Within OFR2, cubic TaCo2Al (Fm-3m) (+2% biaxial strain in the (110) plane, other dimensions held) is found to have an electronic density of states near the Fermi level (within about 0.2 eV) of 0.234 states/eV per atom, an average Fermi velocity of 4.330 10⁵ m/s, a spin polarization near the Fermi level of 99.99 %, a largest on-site spin moment of 1.068 μ_B, a strain-induced change in total energy of 14.67 meV/atom and a mean in-plane normal stress in the tension-positive convention of 9.503 GPa. As measured, unstrained TaCo2Al (Fm-3m) has an ordered moment of 0.75 μB (for Co). AlB2-type CrB2 was studied in r2SCAN+SOC, where its magnetic moment per atom equals 0.7 μ_B/atom.